Calculated properties

Within DFT (PBEsol), Cd1 Pb4 S1 Te4 (space group No. 166) (uniaxial [1-100] strain of +3%, laterally clamped) (remark: without LO-TO splitting) is found to have a highest-frequency Γ mode without LO–TO splitting of 179 cm⁻¹.
Co1 Cu1 Zn1 Zr1 (space group No. 216) was studied in DFT (PBEsol), where its DOS near E_F (about ±0.2 eV) equals 0.828 states/eV per atom, its average v_F equals 3.258 10⁵ m/s, its spin polarization near E_F equals 2.71 %, its Voigt–Reuss–Hill shear modulus equals 34.94 GPa, its Young's modulus (Voigt–Reuss–Hill average) equals 97.41 GPa and its elastic tensor component C11 equals 181.1 GPa.
Ca1 Cu2 Ga2 Sr1 (space group No. 164) was studied in MACE-MPA-0 (machine-learned potential) (remark: without LO-TO splitting), where its highest-frequency Γ mode without LO–TO splitting equals 186 cm⁻¹.
Ag1 In1 Ti1 Zr1 (space group No. 99) was studied in WC, where its DOS near E_F (about ±0.2 eV) equals 0.917 states/eV per atom and its average v_F equals 2.930 10⁵ m/s.
Experiment gives Au1 Ga1 (Pnma) a volume of 17.14 Å³/atom (diffraction). Au1 Ga1 (space group No. 194) was studied in HSE06 hybrid DFT, where its average volume per atom equals 18.9 Å³ per atom.
Experiment gives BP (F-43m) a smallest direct gap of 4.25 eV (film, photo- and electroreflectance). Within PBE0, zinc blende boron phosphide (space group No. 216) is found to have a calculated lowest direct bandgap of 5.067 eV.
Co1 Rh1 Ta1 (space group No. 194) was studied in MS-PBEl, where its formation energy from the elements equals -0.38 eV per atom.
Sr3Ca3Pt3Ag2Au (space group C2) (+2.4% biaxial strain in the (100) plane) was studied in HSE06 hybrid DFT, where its calculated band-gap energy equals 0.00 eV.
Within HSE06 hybrid DFT, Cu1 Rh2 Sc1 (space group No. 123) (remark: without LO-TO splitting) is found to have a highest-frequency Γ mode without LO–TO splitting of 239 cm⁻¹.
Ge1 N8 Si5 (space group No. 216) was studied in r2SCAN meta-GGA (remark: without LO-TO splitting), where its highest-frequency Γ mode without LO–TO splitting equals 989 cm⁻¹.
Within GAM, Ni1 Pt1 Si1 (space group No. 131) (remark: without LO-TO splitting) is found to have a highest-frequency Γ mode without LO–TO splitting of 425 cm⁻¹.
Within DFT (PBEsol), Au3Li (space group Pm-3m) (on the lattice of Au3Cu) is found to have a DOS near E_F (about ±0.2 eV) of 0.305 states/eV per atom, an average v_F of 7.307 10⁵ m/s, a Drude plasma energy ħω_p averaged over directions of 6.090 eV and a direction-averaged ρλ of 13.29 10⁻¹⁶ Ω m².
Within r2SCAN+SOC, C1 Cu1 Nb2 S2 (space group No. 156) ((11-20) plane strained biaxially by -1.5%, remaining dimensions unchanged) is found to have a DOS near E_F (about ±0.2 eV) of 0.240 states/eV per atom, an elastic strain energy of 8.669 meV/atom and a mean in-plane stress (negative in compression) of -6.550 GPa.
Within r2SCAN meta-GGA, Cu1 Pt2 (space group No. 15) is found to have an average volume per atom of 14.2 Å³ per atom.
Cs1 Na1 S2 (space group No. 44) was studied in r2SCAN meta-GGA, where its formation energy from the elements equals -0.97 eV per atom.
NiAl2 (space group P-3m1) was studied in DFT (PBEsol), where its average volume per atom equals 13.5 Å³ per atom.